PBEsol predicts that Cl6CoSn in R-3, rhombohedral has a magnetic moment of 0.38 μB per atom.

PBEsol predicts that Al3InP4 in P-4m2, tetragonal has a cell volume per atom of 21.6 Å³/atom.

PET-OMAD-S (machine-learned potential) gives AlGaMg6 in P4/mmm, tetragonal a bulk elastic modulus of 41 GPa.

When MnCoGe (Pnma) is measured, the ordered moment is 3.54 μB (for Mn, 1.2 K, neutron powder diffraction). SOGGA gives MnCoGe in Pnma a density of states within about 0.4 eV of the Fermi energy of 0.628 states/eV per atom, a spin polarization P close to the Fermi level of -30.25 % and a highest spin magnetic moment among all atomic sites of 3.021 μ_B.

r²SCAN gives CdHg4SSe3Te in C2221, orthorhombic (+1% isotropic strain within the (010) plane) a unit cell dimension a of 6.284 angstrom, a unit-cell edge length b of 30.32 angstrom, a c of 6.284 angstrom, a ρ_calc of 7.277 g/cm³, an avg. NN distance rNN of 2.642 angstrom and a minimum distance from Te to its nearest neighbors of 2.815 angstrom.

HSE06 gives CuK4RbSb2 in R-3m, rhombohedral a cell volume per atom of 36.9 Å³/atom.

Experiment gives unstrained GaRuU (Fe2P type, P-62m) a = 7.076 Å. PBEsol gives GaRuU in P-62m, hexagonal (uniaxial [0001] strain of +2.25%) a unit cell dimension a of 6.615 angstrom, a c of 4.155 angstrom, a ρ_calc of 12.94 g/cm³, an avg. NN distance rNN of 2.668 angstrom, a minimum distance from Ga to its nearest neighbors of 2.593 angstrom and a longest Ga bond length in the first coordination shell of 3.209 angstrom.

PBEsol predicts that Cr5NiTe8 in P2/m, monoclinic has a heat of formation of -0.13 eV atom⁻¹.

EV93 gives V3Co2 in P4/mmm (on the lattice of V3Ru2) a density of states within about 0.2 eV of the Fermi energy of 0.951 states/eV per atom, a spin polarization P close to the Fermi level of 53.15 % and a highest spin magnetic moment among all atomic sites of 1.427 μ_B.

PBEsol predicts that As2CrNi3 in Ibam, orthorhombic has a lowest Γ-point phonon frequency excluding acoustic modes (imaginary reported as negative) of -146.1 cm-1.

LDA gives BCuSSe in Cc, monoclinic (remark: doubtful: it includes the strain energy of another functional's geometry) a heat of formation of -0.30 eV atom⁻¹.

LDA predicts that Y2Zn17 in R-3m, rhombohedral (+1.2% isotropic strain within the (0001) plane) has a density of states within about 0.4 eV of the Fermi energy of 0.219 states/eV per atom, an E(ε) − E(0) of 3.357 meV per atom and an average of the two in-plane principal stresses (tension taken as positive) of 3.271 GPa.

PBEsol+DMFT predicts that CoPd2Pt in I-4m2, tetragonal has a largest lasting magnetic moment of any d shell in the paramagnetic regime of 1.836 μ_B and a largest instantaneous d-electron local moment of 1.988 μ_B.

PBEsol predicts that H4CrO2Cl2 in C2/m (spins 120° spiral) has a magnetic moment of 0.00 μB per atom.

When unstrained BiOF (P4/nmm) is measured, the band gap is 3.64 eV (optical gap). optB88-vdW gives BiOF in R-3m (+1.5% shear strain between [1-100] and [0001]) a calculated direct gap Eg,dir of 3.248 eV.

r²SCAN predicts that Fe5Sn2Si in Cmmm (remark: not the ground state) has a density of states within about 0.4 eV of the Fermi energy of 0.930 states/eV per atom, a spin polarization P close to the Fermi level of -34.52 % and a highest spin magnetic moment among all atomic sites of 2.668 μ_B.